Computed values

| Crystal | Symmetry | Functional | Volume [Å³/atom] | lab value |
|---|---|---|---|---|
| Ca<sub>2</sub>ZnAl | P4/mmm, #123 | r2SCAN meta-GGA | 25 | - |
| CoSbSe3 | Pnma | r2SCAN+rVV10 | 21 | - |
| LaAg<sub>6</sub>Ga<sub>2</sub> | P4/mmm, #123 | r2SCAN meta-GGA | 19 | - |
| Sc<sub>8</sub>C<sub>4</sub>O | R-3m, #166 | r2SCAN meta-GGA | 16 | - |
| MoNiSi | Pnma, #62 | r2SCAN meta-GGA | 13 | - |
| Ba3Ga2SnO8 | P-3m1 | r2SCAN meta-GGA | 15 | - |
| CsPuF<sub>5</sub> | C2/c, #15 | r2SCAN+U | 27 | - |
| YRh<sub>6</sub>Ga<sub>5</sub> | Cmmm, #65 | r2SCAN meta-GGA | 14 | - |
| Ag<sub>3</sub>Sc<sub>3</sub>HfSe<sub>8</sub> | R-3m, #166 | r2SCAN meta-GGA | 23 | - |
| CaZrPt<sub>2</sub>Ga<sub>2</sub> | P-3m1, #164 | r2SCAN meta-GGA | 20 | - |
| SrCa<sub>14</sub>Mg | P4/mmm, #123 | r2SCAN meta-GGA | 42 | - |
| TlAgAuS<sub>2</sub> | P2/c, #13 | r2SCAN meta-GGA | 24 | - |
| LaCoIrSi<sub>2</sub> | I-4m2, #119 | r2SCAN meta-GGA | 17 | - |
| AmSbO<sub>4</sub> | P2<sub>1</sub>/c, #14 | r2SCAN meta-GGA | 13 | - |
| TbGa<sub>3</sub> | Pm-3m, #221 | r2SCAN meta-GGA | 19 | volume 19.67 Å³/atom (diffraction) |
| C<sub>18</sub>H<sub>14</sub>ClP | P-1, #2 | r2SCAN+rVV10 | 10 | - |
| SrMg<sub>2</sub>ZnGe | I4mm, #107 | r2SCAN meta-GGA | 23 | - |
| NiCoO<sub>3</sub> | P-1, #2 | r2SCAN+U | 9 | - |
| Na4IrO5 | P-1 | r2SCAN meta-GGA | 12 | - |
| Rb<sub>3</sub>Na<sub>2</sub>LiI<sub>6</sub> | C2/m, #12 | r2SCAN+rVV10 | 39 | - |
| SrCeCuTe3 (strontium cerium copper telluride) | Cmcm | r2SCAN+rVV10 | 31 | - |
| triiron boride | Cmcm, #63 | r2SCAN meta-GGA | 10 | - |
| manganese tetrafluoride | I4<sub>1</sub>md, #109 | r2SCAN+U | 11 | - |
| Y<sub>4</sub>Au<sub>3</sub>Si | Pmm2, #25 | r2SCAN meta-GGA | 24 | - |
| K3NiPd2O6 | C2/m | r2SCAN+U | 13 | - |
| FrScPuSe<sub>5</sub> | Cmcm, #63 | r2SCAN+rVV10 | 29 | - |
| CaHf<sub>2</sub>N<sub>3</sub> | P6<sub>3</sub>/mmc, #194 | r2SCAN meta-GGA | 12 | - |
| La<sub>3</sub>GeBi | Cmcm, #63 | r2SCAN+rVV10 | 33 | - |
| Ce2NpHfN6 | P21/c | r2SCAN meta-GGA | 14 | - |
| Y<sub>8</sub>BTe<sub>4</sub>S<sub>3</sub> | R-3m, #166 | r2SCAN+rVV10 | 25 | - |
| Ti<sub>2</sub>In<sub>2</sub>C | R-3m, #166 | r2SCAN meta-GGA | 17 | - |
| C<sub>5</sub>H<sub>4</sub>N<sub>2</sub>O<sub>5</sub>Pb | P2<sub>1</sub>/c, #14 | r2SCAN+rVV10 | 11 | volume 10.29 Å³/atom (273 K, diffraction) |